Simulation summary

Task: estimate the HSE06 hybrid DFT result for RbInS2 [C2/c].
Answer: calculated energy gap 3.2 eV

Q: What does G₀W₀@PBE give for 1T-platinum disulfide (r2SCAN+rVV10 optimized structure)?
A: The calculated energy gap is 1.0 eV.
Measurements on it find a band gap of 0.7 eV (powder, quoted from Hulliger).

Task: estimate the PBE0 result for SnNb₂O₆ (tin niobate) [C2/c, no. 15] (single point on the r2SCAN geometry).
Answer: calculated energy gap 3.2 eV
In experiments on it, the optical gap is 2.33 eV (roughly, with about 2.45 eV in most powders from a flux, at an unstated temperature, by diffuse reflectance).

Task: estimate the HLE17 result for CsBa₂SnS₄Cl [P2₁/c, no. 14] (r2SCAN+rVV10 optimized structure).
Answer: calculated energy gap 2.9 eV
When CsBa2SnS4Cl (α, monoclinic) is measured, the band gap is 2.6 eV.

Task: estimate the HSE06 hybrid DFT result for diamond cubic silicon (single point on the r2SCAN geometry).
Answer: calculated energy gap 1.1 eV
Measurements on it find a band gap of 1.12 eV (adamantine, 300 K).

Task: estimate the HSE06 hybrid DFT result for AsSeI [P21/c] (on the r2SCAN+rVV10 structure) (remark: it relaxed far from the starting structure).
Answer: calculated energy gap 2.0 eV

Q: What does HSEsol give for Be₂(BO₃)(OH) [Pbca, no. 61]?
A: The calculated energy gap is 7.7 eV.

Q: What does HSE06+D3 give for rock-salt LaSb [Fm-3m]?
A: The calculated energy gap is 0.0 eV.
When LaSb (Fm-3m) is measured, the band gap is 0 eV (NaCl type, a metal, no gap).

Q: What does r2SCANh give for Ba2ZnSi2O7 [C2/c]?
A: The calculated energy gap is 5.7 eV.

Q: What does r2SCAN0 give for K₂AgIn₃Se₆ [C2/c, no. 15] (r2SCAN+rVV10 optimized structure)?
A: The calculated energy gap is 3.0 eV.

Task: estimate the an optimally tuned hybrid with spin-orbit coupling result for Ba₂V₂Te₂O₁₁ [P2₁/m, no. 11] (single point on the r2SCAN geometry).
Answer: calculated energy gap 5.4 eV

Q: What does DFT (PBEsol) give for 1:2 ordered perovskite barium magnesium niobate?
A: The calculated energy gap is 2.9 eV.